First-principles data

Q: What does DFT (LDA) give for Ti2Fe7 in Fmmm?
A: The density of states within about 0.2 eV of the Fermi level is 1.232 states/eV per atom, the spin polarisation near the Fermi level is 1.20 % and the largest spin moment on one atom is 1.747 μB.

Q: What does DFT-HSE06 give for cubic Mn₃Ga in Fm3̄m (under 6 GPa pressure)?
A: The density of states within about 0.2 eV of the Fermi level is 0.317 states/eV per atom, the spin polarisation near the Fermi level is -7.54 % and the largest spin moment on one atom is 4.307 μB.
When Mn3Ga (I4/mmm) at ambient pressure is measured, the ordered moment is 2 μB (powder, for Mn, neutron diffraction).

Task: estimate the DFT-HSE06 result for Ti₃Nb₃Au₂ in R32.
Answer: density of states within about 0.2 eV of the Fermi level 0.343 states/eV per atom

Task: estimate the DFT-PBEsol result for Ca₂Pt in R3̄m (fixed Ba₂Pt cell).
Answer: density of states within about 0.2 eV of the Fermi level 0.477 states/eV per atom and mean Fermi velocity 4.071 10⁵ m/s